Simulation summary

YIn₂N₃ [P3̄m1], neutral vacancy on the Y sublattice, 24-atom cell, from the pure elements
functional: MACE-MPA-0 (machine-learned potential)
defect formation energy: 6.38 eV

Hf₄ZrTiN₆ [Cm]
functional: LAK
electronic DOS in a window of about ±0.4 eV centered on the Fermi energy: 0.338 states/eV per atom

WS2, Te substituting for S in a sheet, 1 in 24
functional: DFT-PBE
theoretical widest gap in the density of states around E_F: 1.802 eV
theoretical highest occupied to lowest unoccupied eigenvalue gap: 1.802 eV

BiSbSTe₂ [R3m]
functional: r2SCAN+D3(BJ)
theoretical widest gap in the density of states around E_F: 0.584 eV
theoretical highest occupied to lowest unoccupied eigenvalue gap: 0.584 eV

NbSiC₂ [P6₃mc]
functional: DFT (LDA)
B_0: 208 GPa

ScIn₂AlN₄, (010) film, about 8 Å thick (on the ordered crystal's own axes), with Sb for the outermost N
functional: DFT-PBEsol
E_vac − E_CBM: 4.43 eV

MgZn₂O₃ [Imm2]
functional: LAK
theoretical E_g^dir: 2.205 eV
measured: MgZn2O3 (alloy, P63mc): band gap 3.99 eV (film, optical transmission)

ZrCu₂Cd(1 1 0) [Fm3̄m], 6.8 Å film
functional: PW91
electronic DOS in a window of about ±0.2 eV centered on the Fermi energy: 0.863 states/eV per atom

IrSbTe(1 0 0) [Pca2₁], 16.0 Å film
functional: HSE06@PBE
theoretical E_g^dir: 0.819 eV

Sr3P4 [Fdd2], (010) surface, 12.9 Å film
functional: rSCAN
remark: doubtful: it includes the strain energy of another functional's geometry
E_surf: 0.59 J m⁻²

In₃GaN₂As₂ [Cmm2]
functional: RPBE
theoretical band gap E_g: 0.00 eV

CoCuAl [F-43m], (110) surface, 7.8 Å film
functional: DFT-PBEsol
electronic DOS in a window of about ±0.2 eV centered on the Fermi energy: 0.865 states/eV per atom
spin polarization near the Fermi level: -36.97 %
highest spin magnetic moment among all atomic sites: 1.305 μ_B

CoNiCu₂ [P4mm], Ir substitutional on Cu (next to 8 Cu and 4 Ni), under -3.6% of biaxial strain in the (001) plane, 1 in 18
functional: DFT (r2SCAN)
electronic DOS in a window of about ±0.4 eV centered on the Fermi energy: 0.654 states/eV per atom
spin polarization near the Fermi level: -53.64 %
total spin moment m_s of the cell: 21.28 μ_B
highest spin magnetic moment among all atomic sites: 1.938 μ_B

β-AlGaO3 [C2/m]
functional: PBE+D3(BJ)
theoretical band gap E_g: 2.96 eV
measured: AlGaO3 (alloy, R-3c): band gap 6.45 eV (film, XPS energy-loss onset)

NaLi₂CuTiSe₄ [P4̄2m]
functional: DFT-PBE
volumetric mass density: 3.391 g/cm3
mean NN distance: 2.513 angstrom
unit cell dimension a: 6.291 angstrom
lattice constant c: 5.744 angstrom
mean separation ⟨d⟩ between copper and its 4 closest neighbors: 2.477 angstrom
mean separation ⟨d⟩ between lithium and its 4 closest neighbors: 2.624 angstrom

ordered Al₀.₇₅Ga₀.₂₅Sb [P4̄3m]
functional: DFT-PBEsol
V/N: 29.2 Å^3/atom

AuAgI₂(112̄0) [R3m], 6.8 Å film
functional: PET-MAD-S 1.6 (machine-learned potential)
remark: doubtful: the cells may differ in a second way, such as a distortion that only some of them made, so their differences needn't come from the stated change
E_surf: -0.03 J m⁻²

high-temperature clinoenstatite (MgSiO₃), (0 0 1) face, 4.9 Å film
functional: DFT-PBEsol
mean NN distance: 1.698 angstrom
film thickness (nucleus to nucleus): 3.654 angstrom
shortest interatomic distance: 1.603 angstrom

MoW₂O₉ [P3̄m1]
functional: RPBE
remark: doubtful: the gap is so narrow that the bands may be inverted
hole effective mass m_h* harmonically averaged over directions: 1.656 m₀

Ta₃VO₁₀ [Amm2]
functional: hybrid DFT (HSE06)
theoretical widest gap in the density of states around E_F: 3.429 eV
theoretical highest occupied to lowest unoccupied eigenvalue gap: 3.429 eV

MgAgAs-type LuNiSb(1 1 0), 6.6 Å film
functional: MACE-MPA-0 (machine-learned potential)
E_surf: 1.15 J m⁻²

rock-salt HfC(0 0 1) [Fm3̄m], 11.6 Å film
functional: DFT-PBEsol
remark: doubtful: it includes the strain energy of another functional's geometry
E_surf: 2.00 J m⁻²
measured: HfC (phase not stated): mean surface energy 2.13 J/m² (1723 K, multiphase equilibrium)

trigonal LiNbO₃(112̄0), 5.1 Å film
functional: DFT-PBE
E_vac − E_CBM: 2.81 eV
measured: LiNbO3 (R3c): electron affinity 1.5 eV

beta-HfNI
functional: PET-OMat-S+D3(BJ) (machine-learned potential)
V/N: 20.3 Å^3/atom